Crystal & Space group & Case & Functional & Remark & E$_{form}$ [eV/atom] & measured \\
\hline
matlockite-type lead fluorobromide & - & - & vdW-DF3-opt2 & - & -1.75 & - \\
CsCl-type cesium auride & Pm$\bar{3}$m, #221 & - & PBEsol & - & -0.17 & - \\
rock-salt YSb & Fm-3m & - & rVV10 & - & -1.13 & formation enthalpy = -53 kcal/mol, or -1.15 eV/atom (NaCl type) \\
zero-dimensional perovskite tetracesium lead hexabromide & - & - & HSEsol & - & -1.72 & - \\
B$_2$Nd$_3$Ni$_{13}$ & P6/mmm, #191 & - & revPBE+D3 & - & -0.35 & - \\
KNb3O8 & Cmcm & - & vdW-DF3-opt2 & - & -2.80 & - \\
mercuric chloride & Pnma, #62 & - & optB86b-vdW & - & -0.76 & formation enthalpy = -55 kcal/mol (HgCl2 type, 298 K) \\
β-triniobium octabromide & - & - & MS2 & - & -0.99 & - \\
B2 IrAl & Pm-3m & - & LDA & - & -0.95 & formation enthalpy = -185.5 kJ/mol (powder, direct synthesis calorimetry) \\
spinel MnO$_4$V$_2$ & - & - & optB88-vdW & - & -2.29 & - \\
alpha-beryllium chloride & Ibam, #72 & - & BEEF-vdW, with its ensemble's spread & - & -1.55 & formation enthalpy = -494 kJ/mol (SiS2 type) \\
LuCo3 & R-3m & - & r²SCAN+rVV10 & - & -0.16 & - \\
Rb(H2SeO3)(HSeO3) & P212121 & - & PBE & - & -1.05 & - \\
RbSe$_2$Tb & R$\bar{3}$m, #166 & - & RPBE & - & -1.69 & - \\
B2 IrY & Pm$\bar{3}$m, #221 & - & BEEF-vdW & - & -0.84 & formation enthalpy = -132 kJ/mol (powder, direct synthesis calorimetry at 1473 K) \\
rhombohedral cesium germanium chloride & - & - & r²SCAN0 & - & -1.53 & - \\
indium(I) bromide & Cmcm, #63 & - & B3LYP & it relaxed far from the starting structure & -0.91 & formation enthalpy = -41.9 kcal/mol (298 K) \\
Bi$_2$Pb$_3$S$_6$ & Cmcm, #63 & - & BLYP & - & -0.47 & - \\
strontium tetraborate & Pmn2$_1$, #31 & - & r²SCAN+rVV10 & - & -2.88 & formation enthalpy = -3332.6 kJ/mol (orthorhombic, 298 K) \\
olivine-type GeMg$_2$Se$_4$ & - & - & r²SCAN-L & - & -0.93 & - \\
orthorhombic iron diselenide & - & - & r2SCAN & - & -0.30 & formation enthalpy = -108.7 kJ/mol (powder, 298.15 K, assessed thermochemical data) \\
aluminum oxychloride & Pmmn, #59 & - & PET-MAD (a learned potential that was trained on r²SCAN), at its own relaxed structure and not DFT's & - & -2.62 & formation enthalpy = -794.8 kJ/mol (powder, 298 K, solution calorimetry) \\
Pd2HfIn & Fm-3m & - & HSE06 & - & -0.84 & - \\
B$_3$Cd$_4$LuO$_{10}$ & Cm, #8 & - & RPBE & - & -1.87 & - \\
Heusler Ru$_2$SnTi & - & on the r2SCAN structure & RPA & from hcp Ti and white Sn & -0.68 & - \\
perovskite samarium scandate & - & - & PBE0 & - & -3.69 & - \\
silver chromate & Pnma, #62 & - & r²SCAN+rVV10 & - & -1.19 & formation enthalpy = -712 kJ/mol (298 K) \\
9R-barium ruthenate & - & - & PBEsol & - & -1.91 & - \\
orthorhombic cesium lead bromide & - & - & HSEsol & - & -1.40 & - \\
B$_{11}$Li$_6$O$_{22}$Rb$_5$ & C2, #5 & - & LDA & - & -2.61 & - \\
cubic Laves phase HoPt$_2$ & - & - & r²SCAN+D4 & - & -1.20 & - \\
GeLi$_2$Zn & F$\bar{4}$3m, #216 & - & PBE & - & -0.33 & - \\